Simulation summary

SnAgNaBaSe4 (space group C2), under an applied pressure of 1 GPa by r2SCAN+D3(BJ) → volume 28 Å³/atom
PbCuH4 (space group P4/mmm) by PBEsol → volume 10 Å³/atom
PbSnBa2O6 (space group Fm-3m) by r2SCAN → volume 15 Å³/atom
MgAl2S4 (space group Pnma), +1.5% biaxial strain in the (010) plane by PBEsol → volume 19 Å³/atom; vs observed: unstrained MgAl2S4 (Pnma): volume = 19.10 Å³/atom (diffraction)